Formula	Space group	System	Functional	Remark	Result	measured
Ti3NbCN3	Amm2	-	DFT (r2SCAN)	-	formation energy -1.57 eV/atom	-
AlBrI2	P-1	4 GPa	HSE06+D3	-	length of lattice vector a 6.640 Å; unit cell dimension b 6.821 Å; lattice parameter c 7.392 Å; mass per unit volume 4.782 g cm⁻³; ⟨dNN⟩ 2.376 Å	-
ZrPtSe3Te	Pm	-	rev-vdW-DF2	-	cell volume per atom 23.9 Å3/atom	-
SnZn5Se2Te4	P3m1	-	DFT (r2SCAN)	-	mass per unit volume 5.382 g cm⁻³; ⟨dNN⟩ 2.603 Å; length of lattice vector a 4.217 Å; lattice parameter c 22.31 Å; mean Sn-site bond distance (CN = 4) 3.088 Å	-
Ga4CuPd3La2	P-4m2	-2.4% uniaxial deformation along [100], cell otherwise fixed	DFT (PBEsol)	doubtful	average DOS within approximately ±0.2 eV of the Fermi level 0.613 states/eV per atom; strain energy 5.773 meV per atom	-
Fe5CoPd2Ni2	P4/mmm	+1% biaxial strain in the (001) plane	DFT (PBEsol)	-	relative change in the (001) interplanar spacing -1.397 %	-
Al2Se3S2	Cm	-	PET-OMAD-S+D3(BJ) (machine-learned potential)	-	cell volume per atom 20.7 Å3/atom	-
Pb7SnIr2	Cm	(001) biaxial strain, ε = +0.5%	DFT (r2SCAN)	-	cell volume per atom 26.5 Å3/atom	-
Ti2Se3Te	P-6m2	uniaxial strain ε = +1.2% along [0001]	r2SCAN+D3(BJ)	-	average strain perpendicular to the loading direction -0.130 %	-
Zn6TiY5	Immm	-	DFT (r2SCAN)	-	B0 71 GPa	-
C4H7BrClNS2	Cc	at 2 GPa	HSE06+D3	-	cell volume per atom 11.8 Å3/atom	-
C8H6BrN3O2	P-1	(001) biaxial strain, ε = +2.4%	r2SCAN+D3(BJ)	doubtful	me* 5.78 m_e	-
In2BeSiN4	I-42m	-	DFT (PBEsol)	-	elastic stiffness coefficient c13 134.6 GPa; elastic stiffness coefficient c33 264.9 GPa; elastic stiffness coefficient c44 109.8 GPa; Hill-averaged Poisson ratio 0.285; polycrystalline P-wave velocity 6.989 km s⁻¹; transverse sound velocity vt of the polycrystalline aggregate 3.833 km s⁻¹	-
Ga3AlPBi3	Pmm2	-	DFT (r2SCAN)	-	cell volume per atom 28.7 Å3/atom	-
RhCoTiSi	Cmmm	-	DFT (r2SCAN)	-	cell volume per atom 12.6 Å3/atom	-
Sc2Ca2O5	C2/m	-	MACE-MPA-0 (machine-learned potential)	-	lowest Γ-point phonon frequency excluding acoustic modes (imaginary reported as negative) 141.8 cm^-1	-
WHfS2Te2	P3m1	-	HSE03	-	theoretical bandgap 0.00 eV	-
Ni2Co3Fe3	Immm	-	DFT (r2SCAN)	-	lowest Γ-point phonon frequency excluding acoustic modes (imaginary reported as negative) 54.24 cm^-1	-
Fe7Si2O12	C2/c	-	vdW-DF-cx	doubtful: it includes the strain energy of another functional's geometry	formation energy -1.57 eV/atom	-
cubic perovskite TaKO3	-	(110) biaxial strain, ε = +2%	WC	-	cell volume per atom 13.0 Å3/atom	unstrained TaKO3 (Pm-3m): volume = 12.69 Å³/atom (298 K, diffraction)
BiPt2PdTe	P2_1/m	-	rMS-RPBEl	-	formation energy -0.18 eV/atom	-
sudovikovite (PtSe2)	-	-	r2SCAN+rVV10	-	average DOS within approximately ±0.2 eV of the Fermi level 0.130 states/eV per atom	-
tilasite (MgCaAsO4F)	-	-	SevenNet-0 (machine-learned potential)	-	cell volume per atom 12.7 Å3/atom	volume = 12.11 Å³/atom (diffraction)
AlSrGeH	P3m1	(10-10) biaxial strain, ε = -1%	DFT (PBEsol)	-	theoretical bandgap 0.45 eV	-